Calculated properties

Y5Ta2O12 (C2/m), (11-2)-oriented surface by r2SCAN+rVV10 → γ_surf 1.16 J m-2
SrRh4Si3 (P4/mmm) by r²SCAN → compression modulus 100 GPa
Fe2AlB2 MAB phase by r²SCAN → maximum local magnetic moment 1.56 μB, saturation magnetic polarisation Js 0.77 T, magnitude of the spin polarization at the Fermi level 77 %, energy of the lowest non-ferromagnetic order relative to the ferromagnetic state 15 meV per magnetic atom [expt.: ordered moment 1.4 μB (orthorhombic AlFe2B2 type, for Fe, neutron powder diffraction), saturation moment per atom 0.48 μB (2 K, saturation magnetisation)]
Mn15FeV4N20 (P4/m), neutral N-site vacancy, N-rich conditions by r²SCAN → formation energy 0.72 eV
CaLaSi2 (Amm2) by r²SCAN → rigidity modulus 44 GPa, Young's modulus 107 GPa
CsRb3InHf2ZrSbO12 (P1) by r²SCAN → theoretical density 5.78 g/cm³, decomposition energy (negative if stable) 57 meV atom⁻¹
TiSiSe (P4/nmm) by r²SCAN → magnetic moment 0.00 μ_B/atom
LiCaYMg3N4 (P3m1) by r2SCAN+rVV10 → calculated band gap 2.55 eV
In6Ga17IrO36 (P1) by HSE06 → ΔHf -1.81 eV/atom
YCu2ScTe2Se2 (R3m) by HSE06 → calculated direct gap Eg^dir 1.84 eV, calculated electronic band gap Eg with SOC included 0.97 eV, theoretical density 5.51 g/cm³, decomposition energy (negative if stable) 28 meV atom⁻¹
TiMoAl6 (Cmmm) by r²SCAN → ΔHf -0.41 eV/atom
MgAl2Te4 (I-4) by DD-r2SCANH with spin-orbit coupling → calculated band gap 3.10 eV
RbAl5CSe6 (F-43m) by r2SCAN+rVV10 → theoretical density 4.11 g/cm³, E_coh per atom 4.33 eV/atom
Rb2Ba2Ni3O9 (P-6m2) by r2SCAN+U → ΔHf -1.57 eV/atom
InSbSe3 (P321), (0001) surface by r2SCAN+rVV10 → ionization potential (IP) 5.94 eV
TiPt6Sn (R-3m) by r²SCAN → compression modulus 237 GPa
UOTe (P4/nmm) by r²SCAN → compression modulus 63 GPa
ScCoSb (F-43m), (111)-oriented surface by r²SCAN → γ_surf 1.32 J m-2
LuAlO3 (Pnma) by DD-r2SCANH with spin-orbit coupling → calculated band gap 9.10 eV
HfV2O6 (C2/m) by HSE06 → calculated direct gap Eg^dir 2.82 eV
Mo2ZnN (P63/mmc) by GGA-PBEsol → compression modulus 201 GPa
Sc13Hf15N29 (R3m) by r2SCAN+rVV10 → theoretical density 9.30 g/cm³, decomposition energy (negative if stable) 31 meV atom⁻¹, E_coh per atom 7.30 eV/atom, N(EF) 0.19 per eV per atom
Al4TiO8 (C2/m) by r²SCAN → compression modulus 186 GPa
Ta3NbN4 (P-62m) by r²SCAN → ΔHf -1.36 eV/atom
ZrPtIn (P-62c) by r²SCAN → compression modulus 152 GPa
TaRh6In5 (Cmmm) by r²SCAN → theoretical density 11.59 g/cm³, decomposition energy (negative if stable) 4 meV atom⁻¹, E_coh per atom 4.92 eV/atom, N(EF) 0.35 per eV per atom
Lu3Pd (Pnma), (031)-oriented surface by r2SCAN+rVV10 → workfunction 3.56 eV
GdRhO3 (Pnma) by r²SCAN → ΔHf -2.38 eV/atom
YRh2B2 (Fddd), (111) surface by r²SCAN → workfunction 3.41 eV
CaRuAl (Imma), (101) surface by r²SCAN (remark: on (101), next to Al, Ca and Ru) → energy of dissociatively adsorbed N2 with adjacent fragments, using the r²SCAN functional -1.94 eV
Mg5Bi2Te2 (P42/nmc) by r2SCAN+rVV10 → volume 32.0 Å^3/atom
PbLaBiO6 (P312) by HSE06 → calculated band gap 3.05 eV